Benchmark for C10H9N3 (P-1)

Volume: calculated: r2SCAN+rVV10 9.66 Å³/atom; r2SCAN+D3(BJ) 9.737 Å³/atom; PET-OMAD-S+D3(BJ) (machine-learned potential) 9.485 Å³/atom; HSE06+D3 10.01 Å³/atom; rVV10 9.731 Å³/atom | expt.: 10.40 Å³/atom (200 K, diffraction)